Simulation summary

With DFT-PBEsol, we obtain for Sc2AsTe (space group #194) (-3% biaxial strain in the (0001) plane) a lowest optical phonon at the zone centre (negative if imaginary) of 83.99 cm⁻¹.
With DFT-r2SCAN, we obtain for PbGe3O8 (space group #10) a lowest optical phonon at the zone centre (negative if imaginary) of 107.0 cm⁻¹, a mean lattice thermal conductivity at 300 K of 15.98 W/(m K) and a mean lattice thermal conductivity at 300 K with a single isotope of each element of 16.21 W/(m K).
Calculations on RbKBr2F2 (space group Cmcm) (+3% biaxial strain in the (100) plane) with DFT-r2SCAN yield a lowest optical phonon at the zone centre (negative if imaginary) of 26.76 cm⁻¹, a mean electronic relative permittivity of 2.603 and a long-wavelength refractive index (mean over directions) of 1.613.
With DFT-r2SCAN, we obtain for PbAgBi (space group #186) (on the lattice of CdAgBi) a lowest optical phonon at the zone centre (negative if imaginary) of 45.25 cm⁻¹.
Calculations on Hg6S2Te3Se (space group #1) with Stillinger-Weber (force field) yield a lowest optical phonon at the zone centre (negative if imaginary) of 41.99 cm⁻¹.
Calculations on LiYAuTl (space group #216) with MACE-MPA-0 (machine-learned potential) yield a lowest optical phonon at the zone centre (negative if imaginary) of 91.83 cm⁻¹.
Calculations on Ti3AlCN MAX phase (space group #164) with PET-OMAD-S (machine-learned potential) yield a lowest optical phonon at the zone centre (negative if imaginary) of 74.55 cm⁻¹.
Calculations on Ta2WO8 (space group #8) (on the lattice of V2WO8) with DFT-r2SCAN yield a lowest optical phonon at the zone centre (negative if imaginary) of -100.8 cm⁻¹, a mean electronic relative permittivity of 4.427 and a long-wavelength refractive index (mean over directions) of 2.104.
With DFT-HSE06, we obtain for TaCu5Al4 (space group P4/mmm) (on the lattice of TaRu5Al4) a lowest optical phonon at the zone centre (negative if imaginary) of 68.87 cm⁻¹.
Calculations on K2AlGaTe4 (space group I-42m) with SevenNet-0 (machine-learned potential) yield a lowest optical phonon at the zone centre (negative if imaginary) of 48.31 cm⁻¹.
Calculations on YScCSe (space group #164) with PET-MAD-S 1.6 (machine-learned potential) yield a lowest optical phonon at the zone centre (negative if imaginary) of 85.94 cm⁻¹.
With DFT-HSE06, we obtain for Ni5Pb (space group #65) (remark: doubtful: it relaxed to a cell whose proportions differ from the given one's by over 8%) a lowest optical phonon at the zone centre (negative if imaginary) of -32.90 cm⁻¹.
Calculations on K2LaAgI6 (space group #164) with DFT-r2SCAN yield a lowest optical phonon at the zone centre (negative if imaginary) of -30.79 cm⁻¹, a mean electronic relative permittivity of 3.490, a long-wavelength refractive index (mean over directions) of 1.868 and a birefringence (extraordinary less ordinary index) of 0.057.
Measurements on unstrained SnS (Pnma) find a thermal conductivity of 2.42 W/(m K) (single crystal, 300 K, light flash and DSC). With DFT-PBEsol, we obtain for alpha-tin monosulfide (+1% uniaxial strain along [001]) (remark: doubtful: it relaxed to a cell whose proportions differ from the given one's by over 8%) a lowest optical phonon at the zone centre (negative if imaginary) of 38.39 cm⁻¹, a mean lattice thermal conductivity at 300 K of 2.021 W/(m K) and a mean lattice thermal conductivity at 300 K with a single isotope of each element of 2.057 W/(m K).
Calculations on BaPt4Zn (space group #216) with DFT-PBEsol yield a lowest optical phonon at the zone centre (negative if imaginary) of 18.58 cm⁻¹.
In experiments on Cu2GeS3 (high-temperature, F-43m), the thermal conductivity is 1.2 W/(m K) (300 K). With DFT-PBEsol, we obtain for copper germanium sulfide (Cu2GeS3) (space group #44) a lowest optical phonon at the zone centre (negative if imaginary) of 68.18 cm⁻¹, a mean lattice thermal conductivity at 300 K of 9.483 W/(m K) and a mean lattice thermal conductivity at 300 K with a single isotope of each element of 9.608 W/(m K).